Simulation summary

Compound  Symmetry  Case  Functional  Atomic volume [Å³/atom]  expt.
MoW2N2  R-3m  -  r2SCAN  11.3  -
CoNa2O3  Cc  -  r2SCAN  11.4  -
AuNaK2H5  I4/mcm  -  r2SCAN  17.1  -
Mo2O11P2  P-1  -  r²SCAN+U  12.8  Mo2O11P2 (Pnma): volume 13.79 Å³/atom (diffraction)
BeBiI4  P422  -  r²SCAN+rVV10  38.0  -
HgTlO2Cl  C2/m  -  HSE06  19.6  -
Fe2O3  C2/c  -  r²SCAN+U  10.6  Fe2O3 (R-3c): volume 10.06 Å³/atom (diffraction)
TcRb2OF4  P4/mmm  -  r2SCAN  18.9  -
BiZrCs2As  C2/m  -  r2SCAN  44.9  -
BeNa2B2O5  C2/c  -  r²SCAN+rVV10  10.1  volume 10.51 Å³/atom (293 K, diffraction)
Bi7Fe2Na8As2  I4/mmm  -  r2SCAN  26.0  -
Sc3NiCuSi  P21/m  no spin  r2SCAN  17.6  -
AuTlS2  Pnnm  -  r2SCAN  26.5  -
ThCl4  I41/a  -  r2SCAN  27.3  ThCl4 (I41/amd): volume 26.98 Å³/atom (diffraction)
Th3Co2Te4  I-42d  -  PBE  24.3  -
Ag2K4Te3  Cmcm  -  r2SCAN  42.0  -